With r2SCAN+rVV10, we obtain for LaRhPdSbAs [No. 129] (-1.5% biaxial strain parallel to (001)) a theoretical E_gap of 0.00 eV. With GW (G0W0@PBEsol), we obtain for K3NbO8 [I-42m] a theoretical E_gap of 5.66 eV. Calculations on Zr3Te2Se [No. 155] with DFT (LDA) yield a theoretical E_gap of 0.00 eV. Calculations on InGaO3 [No. 15] with r2SCANh yield a theoretical E_gap of 2.98 eV. As measured, InGaO3 (β-Ga2O3 type, C2/m) has a band gap of 3.3 eV (approximate). Calculations on MgZnO2 [P3m1] (+3% uniaxial strain along [11-20]) with hybrid DFT (HSE06) yield a theoretical E_gap of 3.44 eV. As measured, MgZnO2 (alloy, P63mc) has a band gap of 4.5 eV (film). Calculations on ZnSnF6 [No. 148] with DFT (r2SCAN) yield a theoretical E_gap of 4.66 eV. With hybrid DFT (HSE06), we obtain for NiV2Se6 [No. 12] (in the NiNb2Se6 lattice) a theoretical E_gap of 0.00 eV. With DFT (LDA), we obtain for VHf2TaSi4 [No. 47] (at 12 GPa) a theoretical E_gap of 0.00 eV. With HSE12s, we obtain for CrZn12 [Im-3] (on the lattice of CrAl12) a theoretical E_gap of 0.00 eV. Calculations on CoPtNi2Si4 [No. 107] with HISS yield a theoretical E_gap of 0.00 eV. Calculations on Ti2Ni3Si4 [P-3m1] with DFT (LDA) yield a theoretical E_gap of 0.00 eV. Calculations on MgCd2Zn2O5 [No. 1] (ε_biax = -3% in the (001) plane, all other strains zero) with DFT-PBEsol (remark: doubtful: it relaxed to a cell whose proportions differ from the given one's by over 8%) yield a theoretical E_gap of 0.45 eV. With hybrid DFT (HSE06), we obtain for Zn3Hg5Se4Te4 [No. 8] (50% unlike-species pairs, P1 ordering) a theoretical E_gap of 0.20 eV. With sX-LDA, we obtain for HI3 [No. 11] (at 1.5 GPa) a theoretical E_gap of 0.97 eV. Calculations on HgS [R3m] (on the lattice of CdS) with hybrid DFT (HSE06) yield a theoretical E_gap of 0.49 eV. Measurements on unstrained HgS (P3121) find a band gap of 2.1 eV (red form). Calculations on MgHg3S4 [No. 215] with BLYP yield a theoretical E_gap of 0.22 eV. With hybrid DFT (HSE06), we obtain for Pb2ZnSnTe4 [No. 10] a theoretical E_gap of 0.00 eV. With HSE06+D3, we obtain for C5H4N2O3Se2 [No. 2] a theoretical E_gap of 3.16 eV. With hybrid DFT (HSE06), we obtain for Mg2Zn3S2O3 [No. 1] a theoretical E_gap of 2.96 eV. With DFT (r2SCAN), we obtain for MoRu6Co [No. 35] (+1.6% [010] uniaxial strain) a theoretical E_gap of 0.00 eV. With hybrid DFT (HSE06), we obtain for SrHfTeO6 [No. 149] a theoretical E_gap of 4.72 eV. Calculations on MnFe2MgN [No. 123] with DFT (r2SCAN) (remark: doubtful: it relaxed to a cell whose proportions differ from the given one's by over 8%) yield a theoretical E_gap of 0.00 eV. With HSE06@PBE, we obtain for KCdCO3F [No. 187] (at 3 GPa) a theoretical E_gap of 3.97 eV. Measurements on KCdCO3F (P-6m2) at ambient pressure find an optical gap of 5.46 eV (powder, UV-vis diffuse reflectance). With GW (G0W0@HSE06), we obtain for CrBr2 [No. 12] a theoretical E_gap of 4.26 eV.